DFT results

rhombohedral ordered Sn0.5Si0.5C (space group R3m, rhombohedral)
functional: HSE06@PBE
theoretical widest gap near the Fermi level: 1.749 eV
theoretical gap between filled and empty levels: 1.749 eV

monoclinic copper germanium sulfide (space group Cc, monoclinic), (010) slab, 16.7 Å slab
functional: PET-OMAD-S (machine-learned potential)
surface energy: 0.43 J/m²

TiH2, (111) film, about 10 Å thick, with Cl for the outermost H
functional: DFT-PBE
theoretical band gap: 0.00 eV

PbSb2O6-type SrSb2O6 (space group P-31m), (10-11) surface, 10.5 Å film
functional: DFT (LDA)
ionization potential: 7.18 eV

rhombohedral ordered Sc0.5Al0.5N (space group R-3m, rhombohedral), neutral Al-on-Sc antisite defect, supercell size: 28 atoms
functional: DFT-PBEsol
mean outward shift of the defect site's first shell of neighbours: -0.078 Å
largest shift of a host atom: 0.081 Å

orthorhombic ordered YSc0.5In0.5N2 (space group Pmmm, orthorhombic), substitutional Si on the N site (next to 2 In, 2 Sc and 2 Y), 1 of 16 replaced
functional: DFT (LDA)
remark: doubtful
net spin moment of the cell: 0.322 μB
largest spin moment on one atom: 0.055 μB

zircon (ZrSiO4)
functional: SevenNet-0 (machine-learned potential)
volume: 11.3 Å³ per atom
lab value: volume 10.95 Å³/atom (diffraction)

Sn3Si2GeO12 (space group P2)
functional: rigid-ion Morse (force field)
bulk modulus: 19 GPa